When Ca3GeO5 (P-43m) is calculated with r2SCAN, the calculated electronic band gap is 3.1 eV.
As measured, unstrained Fe (Im-3m) has a band gap of 0 eV (a metal, no gap). We ran PBEsol+SOC on α-Fe ((110) in-plane biaxial strain of +1%) and found that its calculated electronic band gap is 0.0 eV.
When monoclinic AuNCO (Pm) is calculated with HSE06, the calculated electronic band gap is 1.3 eV.
We ran HSE06 on tetragonal intermetallic Ir3Co (I4/mmm) (+2% uniaxial strain parallel to [001]) and found that its calculated electronic band gap is 0.0 eV.
When Hf2TlC MAX phase is calculated with v2-sregTM, the calculated electronic band gap is 0.0 eV.
When cubic intermetallic Ta3Ag (Pm-3n) is calculated with WC, the calculated electronic band gap is 0.0 eV.
When a free-standing 2D crystal of Pb2SeTe (lattice fixed to that of Sn2SeTe) is calculated with HSE06, the calculated electronic band gap is 1.1 eV.
We ran MS-B86bl on GaB5P6 (P3m1) (+3% biaxial strain in the (10-10) plane) and found that its calculated electronic band gap is 0.0 eV.
When monoclinic Cd5HgS3TeSe2 (Cm) is calculated with GW (G₀W₀@r2SCAN), the calculated electronic band gap is 1.1 eV.
When GeSn2Zn3O6 (P4mm) (at 2 GPa) is calculated with SCAN+rVV10, the calculated electronic band gap is 1.8 eV.
We ran HSE06 on DySH (P-6m2) (remark: doubtful) and found that its calculated electronic band gap is 1.9 eV.
When SiSn (P-3m1) (+2% uniaxial strain along [11-20], other dimensions held) is calculated with LDA (remark: doubtful), the calculated electronic band gap is 0.0 eV.